compound, space group, case, theory, result, experimental value
orthorhombic BaSrHfTiO6, "Pmmm, no. 47", -, PBE+U, calculated E_gap 2.6 eV, -
orthorhombic AuSn4, "Ccce, no. 68", +2.4% uniaxial strain parallel to [001], LDA, longest Au–X distance (X = first-shell neighbor) 2.867 angstrom; average transverse strain -0.759 %, -
tetragonal NaSr2SiI, "P4mm, no. 99", strained +4.5% in shear between [100] and [001], AM05+SOC, calculated E_gap 0.0 eV, -
Hf4Nb3, Imm2, -, LDA, unit cell dimension a 2.866 angstrom; lattice constant b 4.735 angstrom; lattice parameter c 19.73 angstrom; ρ_calc 12.31 g/cm^3; mean nearest-neighbour distance 2.760 angstrom, -
tetragonal BaCaSn2O6, "I-42m, no. 121", -, MACE-MPA-0+D3(BJ) (machine-learned potential), ΔHf -2.5 eV atom⁻¹, -
SnGeO4, Cmmm, +0.8% uniaxial strain along [100], GGA-PBE, longest Sn–X distance (X = first-shell neighbor) 2.112 angstrom; average transverse strain -0.127 %, -
BaZnOSe, Pm, -1.5% biaxial strain in the (001) plane, GGA-PBE, longest Zn–X distance (X = first-shell neighbor) 2.046 angstrom; strain perpendicular to the (001) plane 1.568 %, -
hexagonal ordered W0.75Mo0.25S2, "P-6m2, no. 187", "biaxially strained by +4.5% in the (0001) plane, cell otherwise fixed", LDA, calculated E_gap 0.2 eV, "W0.75Mo0.25S2 (alloy, P63/mmc): optical gap = 1.9 eV (1 layer, reflectance contrast at room temperature)"